Calculated properties

* bismuthinite (bismuth(III) sulfide): HSE06@PBE calculated E_gap 1.78 eV; vs experimental value: band gap 1.3 eV (direct)
* SrAu2Se4 (space group I41/a), neutral H interstitial, 28-atom cell: LDA maximum displacement of a host atom from its unrelaxed position 0.181 Å
* rhombohedral germanium monotelluride, neutral germanium-on-tellurium antisite (Ge_{Te}), +1.6% biaxial strain in the (0001) plane, 32-atom supercell: GGA-PBE calculated max. energy gap near E_F 0.292 eV, calculated energy of the lowest unoccupied state relative to the highest occupied state 0.000 eV; vs experimental value: undoped GeTe (distorted rock salt, R3m): band gap 0.6 eV
* AgCuGa2O4 (space group P-6m2, hexagonal), neutral gallium vacancy (V_{Ga}), 32-atom cell, chemical potentials of the pure elements: r²SCAN (remark: doubtful: it includes the strain energy of another functional's geometry) ΔE_f 7.86 eV
* wurtzite InSb (space group P63mc), (11-20) surface, 9.4 Å film: LDA ionization potential 4.88 eV; vs experimental value: InSb (F-43m): ionisation energy 4.77 eV
* HfS4Sn, (110)-oriented film, ~8 Å thick ({100} of the parent cubic lattice), outermost S replaced by O: GGA-PBEsol calculated minimum direct band gap 0.792 eV
* AlCo2Ti (space group P4/mmm, tetragonal), (110) face, film thickness 8.3 Å: GGA-PBE average DOS within approximately ±0.2 eV of the Fermi level 0.452 states/eV per atom
* AgAlCl6Cs2 (space group Fm-3m, cubic), neutral silver vacancy (V_{Ag}), 40 atoms per supercell: PBE+D3(BJ) (remark: doubtful) net magnetic moment of the simulation cell (spin only) 0.006 μB, max. atomic spin moment m_s 0.000 μB
* CrFeTe2 (space group P-3m1, trigonal), (11-20) face, film thickness 4.0 Å: GGA-PBEsol surface energy 0.61 J m-2
* beta-Si3N4 (space group P63/m), (0001) surface, 5.8 Å film: BLYP (remark: doubtful: it includes the strain energy of another functional's geometry) surface energy 2.50 J m-2; vs experimental value: Si3N4 (phase not stated): mean surface energy 1.8 J/m² (clean powder surface)
* ordered Hf0.75Zr0.25 (space group Pmm2, orthorhombic), neutral hafnium vacancy (V_{Hf}) (site 3 of 3), 32-atom supercell, Hf-rich conditions: GGA-PBE (remark: doubtful: it includes the strain energy of another functional's geometry) ΔE_f 1.94 eV
* Ag (space group Fm-3m): r²SCAN V/N 17.3 Å³/atom; vs experimental value: volume 17.06 Å³/atom (diffraction)
* HfZrC2 (space group P4/mmm), (110) surface, 7.0 Å film: MACE-MPA-0 (machine-learned potential) surface energy 2.04 J m-2
* Hf2Se3Te3Zr (space group Cm, monoclinic), two-dimensional crystal, 2L: PBE+D3(BJ) average DOS within approximately ±0.2 eV of the Fermi level 0.188 states/eV per atom
* Al5BN6 (space group R3, rhombohedral), neutral aluminum vacancy (V_{Al}) (site 2 of 3), 48 atoms per supercell: r²SCAN net magnetic moment of the simulation cell (spin only) 3 μB, max. atomic spin moment m_s 0.502 μB
* boron nitride (space group Fmm2, orthorhombic), two-dimensional crystal, 5L: PBE0@PBE calculated E_gap 5.66 eV; vs experimental value: BN (hexagonal, trilayer, P63/mmc): band gap 6.2 eV (few layers, doped, 3 layers, 4.7 K, scanning tunnelling spectroscopy)
* AlB4Mg (space group Immm, orthorhombic): LDA average DOS within approximately ±0.2 eV of the Fermi level 0.131 states/eV per atom
* zinc metasilicate (space group R32, rhombohedral), gallium atom occupying a silicon lattice site (Ga_{Si}), substituted fraction x = 1/8: GGA-PBEsol lattice parameter a 4.933 Å, length of lattice vector c 12.88 Å, mean dopant–neighbour distance over the 6 closest atoms 1.990 Å, volumetric strain based on volume per atom 1.499 %
* N2WZr (space group P3, trigonal), titanium atom occupying a zirconium lattice site (Ti_{Zr}) (3-fold site), substituted fraction x = 1/9: AM05 (remark: doubtful: it includes the strain energy of another functional's geometry) substitution energy 0.04 eV
* N3Nb2Ta (space group P-6m2, hexagonal), (11-20) face, film thickness 7.3 Å: r²SCAN average DOS within approximately ±0.2 eV of the Fermi level 0.500 states/eV per atom
* ordered Ga0.5Al1.5O3 (space group R3, rhombohedral), neutral gallium vacancy (V_{Ga}), 40-atom cell, chemical potentials of the pure elements: GGA-PBEsol (remark: doubtful: it includes the strain energy of another functional's geometry) ΔE_f 9.12 eV
* magnesium telluride, (10-10)-oriented film, approx. thickness 7 Å, S instead of the outermost Te: GGA-PBE ionization potential 5.42 eV
* BiIn5Sb4 (space group Imm2, orthorhombic), (100) face, film thickness 9.3 Å: MACE-MPA-0 (machine-learned potential) surface energy 0.36 J m-2
* AuGeSc (space group P63mc, hexagonal), neutral germanium vacancy (V_{Ge}), 36 atoms per supercell: GGA-PBE average outward movement of the atoms coordinating the defect site -0.103 Å, maximum displacement of a host atom from its unrelaxed position 0.258 Å
* orthorhombic tridymite (silicon dioxide) (space group C2221, orthorhombic), (110) face, film thickness 13.2 Å: HSE06@PBE calculated minimum direct band gap 3.506 eV; vs experimental value: bulk SiO2 (P42/mnm): optical gap 8.75 eV (single crystal, 290 K, optical absorption threshold)
* C2SiZr (space group P3m1, trigonal), neutral carbon vacancy (V_{C}) (next to 1 Si and 3 Zr), 32 atoms per supercell: GGA-PBE calculated max. energy gap near E_F 0.537 eV, calculated energy of the lowest unoccupied state relative to the highest occupied state 0.000 eV
* O5TiW (space group Pmn21, orthorhombic), (100) face, film thickness 5.7 Å: GGA-PBE ionization potential 7.08 eV
* alpha-aluminum oxide, neutral oxygen vacancy (V_{O}), 40 atoms per supercell: GGA-PBE average outward movement of the atoms coordinating the defect site -0.041 Å, maximum displacement of a host atom from its unrelaxed position 0.108 Å
* Cu3Pt (space group Pmmm, orthorhombic), (110) face, film thickness 8.7 Å: SevenNet-l3i5 (machine-learned potential) surface energy 1.40 J m-2
* AlRe2 (space group I4/mmm, tetragonal), neutral rhenium vacancy (V_{Re}), 27-atom supercell, Al-rich conditions: GGA-PBEsol ΔE_f 2.75 eV
* NbSe3TeW (space group Pm, monoclinic): LDA+SOC average DOS within approximately ±0.4 eV of the Fermi level 0.434 states/eV per atom
* cuprostibite (dicopper antimonide), lead atom occupying an antimony lattice site (Pb_{Sb}), substituted fraction x = 1/8: r²SCAN lattice parameter a 4.007 Å, length of lattice vector c 6.078 Å, mean dopant–neighbour distance over the 9 closest atoms 2.828 Å, volumetric strain based on volume per atom 0.696 %